compound & space group & system & experimental value & functional & remark & result \\
\hline
AlEuLiO$_{3}$ & Cc, monoclinic & - & - & r2SCAN+U, with Eu²⁺ and U = 5 eV & - & position of the lowest unoccupied 4f level (r2SCAN+U) 12.4 eV; position of the highest occupied 4f level (r2SCAN+U) 2.1 eV \\
MgC2O4·2H2O & Fddd & - & - & r2SCAN+D3 & - & net spin moment 0.0 μB per atom \\
γ-GeSe$_{4}$Sr$_{2}$ & - & - & band gap = 2.0 eV (optical) & an optimally tuned hybrid with spin-orbit coupling & - & calculated energy band gap 3.2 eV \\
Sm5CuBi3 & Pnma & - & - & r2SCAN meta-GGA & - & theoretical density 8.97 g/cm3; energy relative to competing phases 48 meV/atom; total DOS at the Fermi energy 0.67 per eV per atom \\
NaNO3 & P63/mmc & - & - & r2SCAN meta-GGA & - & calculated energy band gap 3.0 eV \\
CdMg$_{4}$N$_{4}$Zn & I2$_{1}$2$_{1}$2$_{1}$, orthorhombic & - & - & r2SCAN meta-GGA & - & volume 13 Å³/atom \\
RbSbSr & P4/nmm, tetragonal & NM calculation & - & r2SCAN meta-GGA & - & formation energy from the elements -1.0 eV per atom \\
GdThTe6 & Amm2 & - & - & r2SCAN+rVV10 & - & largest site-resolved magnetic moment 7.07 μB; saturation magnetization 0.00 T; abs(P(E$_{F}$)) 0.0 %; energy gain of the FM state over the most stable alternative spin configuration -6 meV per magnetic atom \\
As$_{2}$BaGa$_{2}$O$_{7}$ & R32, rhombohedral & - & - & r2SCAN+rVV10 & - & net spin moment 0.0 μB per atom \\
MnTa3O5 & P-1 & - & - & r2SCAN+U & - & net spin moment 0.0 μB per atom \\
Mn5H2F8 & P42/mnm & - & - & r2SCAN+U & the magnetic order is undecided & net spin moment 0.0 μB per atom \\
CoO$_{6}$V$_{2}$ & C2/m, monoclinic & - & - & r2SCAN+U & - & formation energy from the elements -2.1 eV per atom \\
Se$_{4}$SnTl$_{2}$Zn & I$\bar{4}$2m, tetragonal & - & - & r2SCAN+rVV10 & - & theoretical density 7.04 g/cm3; E$_{coh}$ per atom 3.15 eV per atom \\
IrNiRe & Ama2, orthorhombic & - & - & r2SCAN meta-GGA & - & G-modulus 140 GPa; Young's modulus of elasticity 370 GPa \\
Y2Au5In & R-3m & - & - & r2SCAN meta-GGA & - & theoretical density 12.93 g/cm3; E$_{coh}$ per atom 4.21 eV per atom; total DOS at the Fermi energy 0.46 per eV per atom \\
Al$_{2}$O$_{13}$Sb$_{4}$ & C2/m, monoclinic & - & - & r2SCAN meta-GGA & - & G-modulus 81 GPa; Young's modulus of elasticity 212 GPa \\
BaCd(SO4)2 & R-3m & - & - & HSE06 hybrid DFT & - & volume 13 Å³/atom \\
Zn4TeS3 & I-42m & - & - & HSEsol & - & calculated E$_{g}$^dir 2.63 eV; calculated band-gap energy (incl. SOC) 2.49 eV; theoretical density 4.74 g/cm3; energy relative to competing phases 40 meV/atom \\
LuO$_{2}$Rb & R$\bar{3}$m, rhombohedral & - & - & an optimally tuned hybrid (PBE-based, with a spin-orbit correction) & - & min. direct gap minus E$_{g}$ (optimally tuned hybrid DFT) 0.12 eV \\
NaFeO2 & I-42d & - & - & HSE06 hybrid DFT & - & calculated energy band gap 4.6 eV \\
MnO$_{2}$Rb & Pmn2$_{1}$, orthorhombic & - & - & r2SCAN+U+rVV10 & - & largest site-resolved magnetic moment 3.32 μB; saturation magnetization 0.00 T; energy gain of the FM state over the most stable alternative spin configuration -38 meV per magnetic atom \\
BrClZr & Pnma, orthorhombic & - & - & DFT (PBE) & - & volume 28 Å³/atom \\
Lu2NbO5(OH) & P-1 & - & - & HSE06 hybrid DFT & - & calculated E$_{g}$^dir 5.12 eV \\
Br$_{2}$Na & C2/m, monoclinic & - & - & r2SCAN meta-GGA & - & formation energy from the elements -1.2 eV per atom \\
shandite Co$_{3}$InS$_{2}$Sn & - & - & - & DFT (PBE) & - & formation energy from the elements -0.3 eV per atom \\
F$_{2}$LiNa & P$\bar{3}$m1, trigonal & - & - & HSE06 hybrid DFT & - & calculated E$_{g}$^dir 9.47 eV \\
Ba$_{2}$MoO$_{6}$Sr & R3, rhombohedral & - & - & HSE06 hybrid DFT & - & calculated E$_{g}$^dir 4.03 eV \\
Al$_{2}$MgS$_{4}$ & I$\bar{4}$, tetragonal & - & - & r2SCAN meta-GGA & - & r2SCAN high-frequency relative permittivity 4.17 \\
BrF$_{4}$Na & I4/mcm, tetragonal & - & - & r2SCAN meta-GGA & - & theoretical density 3.50 g/cm3; energy relative to competing phases -80 meV/atom; E$_{coh}$ per atom 2.66 eV per atom \\
Cl$_{8}$NOSb & P1, triclinic & - & Cl8NOSb (P21/c): volume = 27.21 Å³/atom (diffraction) & r2SCAN+D4 & - & volume 28 Å³/atom \\
BiSc3Te3 & P21/m & - & - & r2SCAN meta-GGA & - & theoretical density 5.77 g/cm3; energy relative to competing phases 27 meV/atom; E$_{coh}$ per atom 4.27 eV per atom \\
BO$_{3}$Y & R$\bar{3}$c, rhombohedral & - & - & r2SCAN meta-GGA & - & net spin moment 0.0 μB per atom \\